Within DFT-PBE, rhombohedral BiFeO3 (R3c) (external pressure of 1.5 GPa) is found to have a lattice constant a of 5.610 Å, a lattice constant c of 13.91 Å, a density of 8.221 g/cm³, a mean distance to the nearest neighbour of 2.032 Å, a shortest distance from Fe to its first shell of neighbours of 1.964 Å and a longest distance from Fe to its first shell of neighbours of 2.145 Å. Experiment gives BiFeO3 (R3c) at ambient pressure a density of 8.4 g/cm³. Experiment gives BiFeO3 (rhombohedrally distorted perovskite R3c) at ambient pressure a = 5.58, c = 13.9 Å. beta-Ge3N4 was studied in TPSS, where its calculated smallest direct gap equals 2.188 eV. Within DFT-r2SCAN, CaBe2Ge2-type ThNi2P2 ((100) in-plane biaxial strain of +2.25%, no out-of-plane cell relaxation) is found to have a mean distance to the nearest neighbour of 2.472 Å, a shortest distance from P to its first shell of neighbours of 2.291 Å and a longest distance from P to its first shell of neighbours of 2.410 Å. SnAl2 (P-3m1) (on the lattice of GaAl2) was studied in DFT-PBEsol (remark: without LO-TO splitting), where its highest zone-center phonon frequency equals 373 cm⁻¹. wurtzite AlAs (P63mc) was studied in DFT (LDA), where its lowest optical phonon at the zone centre (negative if imaginary) equals 67.85 cm⁻¹ and its mean electronic relative permittivity equals 9.482. When AlAs (F-43m) is measured, the electronic permittivity is 8.16. Within PET-MAD-S 1.6 (machine-learned potential), a 2D sheet of InSe (remark: without LO-TO splitting) is found to have a highest zone-center phonon frequency of 230 cm⁻¹. GaSb (+1.5% [111] uniaxial strain) was studied in DFT-PBEsol (remark: without LO-TO splitting), where its highest zone-center phonon frequency equals 218 cm⁻¹. Experiment gives GaSb (F-43m) a highest zone-centre phonon of 226 cm⁻¹ (by Raman scattering, on a bulk sample). Within DFT-r2SCAN, Ga4Al2P3As3 (P3m1) (+0.5% uniaxial strain along [11-20]) is found to have a mean transverse strain of -0.110 %.